Simulation summary

Al3P2Sb [I-4m2], -0.8% biaxial strain in the (001) plane by PBEsol => energy relative to the unstrained cell 1.030 meV/atom, mean in-plane stress, positive in tension -0.875 GPa
AsRb3 [P63/mmc, hexagonal] by PBEsol (remark: without LO-TO splitting) => highest zone-center phonon 100 cm-1
CuGaS2 [R-3m] by r2SCAN => formation energy -0.49 eV/atom
hexagonal PdTe, -1.5% biaxial strain parallel to (0001) by LDA => volume 20.1 Å³/atom [measured: unstrained PdTe (P63/mmc): volume = 21.17 Å³/atom (diffraction)]
As4B3Ga [P-43m, cubic] by PBEsol => volume 15.7 Å³/atom
tetragonal BaO2 [I4/mmm, tetragonal], +2.4% biaxial strain parallel to (001) by SevenNet-0 (machine-learned potential) => energy relative to the unstrained cell 8.964 meV/atom, mean in-plane stress, positive in tension 3.220 GPa
AsGaP2Sb2 [I-4m2, tetragonal], constrained to the In2GaP2As lattice by PBEsol => density of states within about 0.2 eV of the Fermi level 0.480 states/eV per atom
TlInS2 [I4/mcm] by HSE06@PBE => calculated band gap 1.26 eV [measured: TlInS2 (layered, C2/c): band gap = 2.28 eV (fundamental absorption edge)]
zinc blende AlP, at p = 1 GPa by r2SCAN => calculated band gap 1.88 eV [measured: AlP (F-43m) at ambient pressure: band gap = 2.45 eV (300 K)]
I2LiRb [P4/mmm, tetragonal] by r2SCAN => hole mass (harmonic mean over directions) 0.942 m_e
HfZrN2 [P4/mmm] by r2SCAN => lowest optical phonon at the zone centre (negative if imaginary) 175.3 cm⁻¹, resistivity from phonons at 300 K (in the basal plane) 15.15 μΩ cm, resistivity from phonons at 300 K (along c) 14.91 μΩ cm, electron-phonon coupling constant λ 0.894, electrons' mean free path at 300 K 4.554 nm
rock salt InN [Fm-3m, cubic] by PBE => density of states within about 0.4 eV of the Fermi level 0.051 states/eV per atom
CO4Zr [I41/amd, tetragonal] by PBEsol => hole mass (harmonic mean over directions) 2.168 m_e, shear modulus (Hill average) 112.4 GPa, Young's modulus (Hill average) 287.6 GPa, elastic constant C11 391.4 GPa, elastic constant C12 28.37 GPa
CN2NbTi2 [I4mm, tetragonal] by optB86b-vdW => density of states within about 0.2 eV of the Fermi level 0.329 states/eV per atom
2H graphite (C), at p = 8 GPa by rev-vdW-DF2 => elastic constant C44 14.45 GPa, Poisson's ratio (Hill average) 0.227 [measured: C (graphite, P63/mmc) at ambient pressure: C44 = 4.5 GPa (single crystal, 293 K), Poisson's ratio = 0.31 (polycrystal, 298 K, isotropic graphite, extrapolated to zero porosity)]
Hg4SeTe3 [P-43m, cubic] by PBE => transverse speed of sound in a polycrystal 1.289 km/s, elastic Debye temperature 131.3 K